Simulation summary

Crystal; Symmetry; System; Method; Remark; Result; experimental value
YZr3N4; Pm-3m; -; PBEsol; -; density of electronic states g(E) within roughly 0.2 eV on either side of the Fermi level 0.281 states/eV per atom; -
SiGe13; I-4m2; -; r²SCAN; -; electron effective mass 0.13 m_e; -
Na3ZnF6; C2/m; -; r²SCAN; -; Debye temperature (elastic) 329.2 K; -
BiSbSe2Te; P21/m; 3 GPa; sX-LDA; -; calculated bandgap 0.42 eV; BiSbSe2Te (phase not stated) at ambient pressure: band gap = 0.3 eV (single crystal, approximate, bulk gap of topological insulator)
BiRhI6; C2; -1.5% axial strain in the [100] direction; r²SCANh; -; calculated bandgap 1.82 eV; -
OsSbS; P21/c; -; LDA; -; calculated minimum direct energy gap 1.350 eV; band gap = 1.2 eV (powder, 300 K, handbook value)
Cd2Hg4Se3S3; P1; -; HSE06; -; calculated bandgap 0.68 eV; -
Au2PdInSb; P3m1; -; r²SCAN; -; mean atomic volume 21.7 Å³/atom; -
SrLi2GeS2Se2; C2; +2% (001) biaxial strain, out-of-plane dimension fixed; r²SCAN; -; static dielectric constant ε0 10.5; -
anti-ThCr2Si2-type Er2BiO2; -; -; PBEsol; -; "spin polarization near EF -94.43 %; largest atomic spin magnetic moment 2.715 μ_B"; -
L12 TiPt3; -; in the HfPt3 lattice; PBEsol+DMFT; -; "largest screened d-shell local moment in the paramagnetic phase 0.116 μ_B; largest instantaneous d-shell magnetic moment 1.552 μ_B; m*/m_band 1.091"; -
BaRaSr4S6; C2/m; -; r²SCAN; -; "hole effective mass mh* harmonically averaged over directions 0.588 m_e; maximum zone-centre vibrational frequency of the computational cell 258.6 cm^-1; E_mix (ref. RaSr2S3 and BaSr2S3, both P-3m1) 1.385 meV atom⁻¹"; -
Sr2OI2; Ibam; +2% biaxial strain in the (100) plane, other dimensions held; PBEsol; -; static dielectric constant ε0 12.1; -
BaNa2Mg; Fm-3m; in the BaCa2Mg lattice; vdW-DF3-opt2; -; "density of electronic states g(E) within roughly 0.2 eV on either side of the Fermi level 0.959 states/eV per atom; mean magnitude of the group velocity on the Fermi surface 3.532 10⁵ m/s"; -
BaMnGe; P4/nmm; 4 GPa; PBEsol; without LO-TO splitting; maximum zone-center phonon frequency (no LO-TO splitting) 276 cm^-1; -
Na2AgAuS2; P-6m2; -; MACE-MPA-0 (machine-learned potential); -; mean atomic volume 21.9 Å³/atom; -
Ga6P3Sb2As; Cm; -; PBEsol; -; "GH 41.70 GPa; isotropic Young's modulus in the Voigt–Reuss–Hill (VRH) scheme 104.0 GPa; maximum zone-centre vibrational frequency of the computational cell 357.2 cm^-1; E_mix (ref. Ga2PAs and Ga2PSb, both Cm) 2.706 meV atom⁻¹; isotropic Poisson ratio (VRH) 0.247; theoretical Vickers hardness (Hv, empirical model) 6.297 GPa"; -
BeCd3S2Te2; Cm; -; r²SCAN; -; "mass per unit volume 5.212 g/cc; ⟨dNN⟩ 2.429 Å; lattice parameter along the a axis 13.93 Å; unit-cell edge length b 4.187 Å; c lattice constant 7.398 Å; lattice parameter β (conventional cell) 100.7 °"; -
CaMg6La; P-6m2; -; PBEsol; -; calculated bandgap 0.00 eV; -
Ag2Cu3; C2/m; -; PBEsol; without LO-TO splitting; maximum zone-center phonon frequency (no LO-TO splitting) 207 cm^-1; -
gamma-Ge3N4; Fd-3m; +2% uniaxial strain along [001]; HSE06; -; "mass per unit volume 6.567 g/cc; ⟨dNN⟩ 1.918 Å; minimum distance from Ge to its nearest neighbors 1.894 Å; maximum first-shell bond length around germanium 2.013 Å; mean ε_trans -0.572 %"; unstrained Ge3N4 (γ, spinel, Fd-3m): density = 6.57 g/cm³
Pd2InF8; C2/m; -; rMS-RPBEl; -; density of electronic states g(E) within roughly 0.4 eV on either side of the Fermi level 0.221 states/eV per atom; -
corundum-type V2O3; R-3c; -; HSE12s; -; mean atomic volume 10.0 Å³/atom; volume = 9.86 Å³/atom (diffraction)
Hg3ZnSTe3; R3m; biaxially strained by +1.2% in the (11-20) plane; Stillinger-Weber (force field); -; mean atomic volume 30.3 Å³/atom; -
Sr5S4Te; I4/m; -; BEEF-vdW; -; mean atomic volume 30.4 Å³/atom; -
Hf2S; P63/mmc; biaxially strained by -1.5% in the (0001) plane; HSE06; -; calculated bandgap 0.00 eV; -
ScRhCu4; F-43m; on the lattice of TiRhCu4; r²SCAN; -; "⟨dNN⟩ 2.497 Å; mean distance between the scandium site and the 16 closest atoms 2.806 Å"; -
LiZrRuBi; F-43m; on the lattice of LiZrRuSb; vdW-DF-cx; -; calculated minimum direct energy gap 1.444 eV; -
Sc2AsSe; R-3m; -; LAK; -; "density of electronic states g(E) within roughly 0.2 eV on either side of the Fermi level 0.428 states/eV per atom; mean magnitude of the group velocity on the Fermi surface 5.402 10⁵ m/s"; -
SnGeSi4; I-4m2; applied [110]–[001] shear of +2.4%; PBEsol; doubtful: the gap is so narrow that the bands may be crossed or inverted; calculated minimum direct energy gap 0.142 eV; -
GaAl3N2As2; P3m1; in the GaAl3N2P2 lattice; TM; -; density of electronic states g(E) within roughly 0.2 eV on either side of the Fermi level 0.080 states/eV per atom; -
MgCuSe2; Cm; -; PBEsol; -; density of electronic states g(E) within roughly 0.2 eV on either side of the Fermi level 0.586 states/eV per atom; -